Simulation summary

[GGA-PBEsol] MgCdSTe in P3m1, (11-20) surface, 4.3 Å film: ionisation energy = 6.11 eV
[GGA-PBEsol] KFe2As2 in I4/mmm: unit-cell parameter a = 3.689 Å, c = 13.89 Å, density ρ = 5.280 g/cm^3, average nearest-neighbour interatomic distance = 2.521 Å, min. internuclear distance = 2.319 Å [observed: a = 3.825, c = 13.785 Å (1.7 K, neutron powder diffraction)]